1. CaB6 in Pm-3m: WC volume 10.1 Å³/atom; vs lab value: volume = 10.21 Å³/atom (diffraction)
2. WSO6 in P4/mmm: PBE (remark: doubtful) density of states within about 0.2 eV of the Fermi level 0.343 states/eV per atom
3. Ti2CrMoAl12 in P4/mmm, +2.25% uniaxial strain along [100], other dimensions held: PBEsol net magnetic moment 0.11 μB/atom
4. Fe₂LiO₈P₂ in Cm: PBE+U net magnetic moment 0.00 μB/atom
5. Ir3AgCu4Al8 in Cm, -1% biaxial strain in the (100) plane: PBE volume 15.0 Å³/atom
6. 2H-aluminium nitride, uniaxially strained by +2% along [0001]: PBE (remark: without LO-TO splitting) highest zone-center phonon frequency 692 cm-1; vs lab value: AlN (F-43m): highest zone-centre phonon = 646 cm⁻¹ (film, infrared spectroscopic ellipsometry)
7. Sr3WO6 in R-3: r2SCAN mean electron effective mass 1.36 m_e
8. zinc-blende GaBi in F-43m, -0.8% uniaxial strain along [001]: PBEsol+D3(BJ) (remark: doubtful: the k-mesh, or the interpolation on it, may be too coarse) density of states within about 0.2 eV of the Fermi level 0.084 states/eV per atom